Calculated properties

Compound  Space group  Case  Method  Cell volume per atom [A^3/atom]  experiment
TaVW4Mo2  No. 115  -  GGA-PBEsol  15.5  -
BaRuP  P4/nmm  -  MACE-MPA-0 (machine-learned potential)  27.0  -
Cu2TlGaSe4  No. 82  -  LDA  22.6  -
SrCaPt3Zn  No. 160  [1-100] axis strained uniaxially by -1.5%  MACE-MPA-0 (machine-learned potential)  19.6  -
TiAg2In4  No. 123  -  GGA-PBEsol  20.6  -
NiAs-type CoS  No. 194  -  HSE  12.2  volume = 12.66 Å³/atom (diffraction)
RuCu2  No. 71  -  MACE-MPA-0 (machine-learned potential)  12.7  -
NaInSTe  No. 9  -  WC  31.3  -